Al3AsP2 (P3m1, no. 156) / PBEsol / volume: 21.3 Å³ per atom
cubic boron monoarsenide, uniaxial strain ∥ [111]: +4.5% / PBE+D3(BJ) / volume: 14.1 Å³ per atom [experimental value: unstrained BAs (F-43m): volume 13.63 Å³/atom (diffraction)]
Al2PAs (P3m1), +2.4% biaxial strain in the (0001) plane / LDA / volume: 22.0 Å³ per atom
WMoCSi (P3m1) / PBEsol / volume: 12.3 Å³ per atom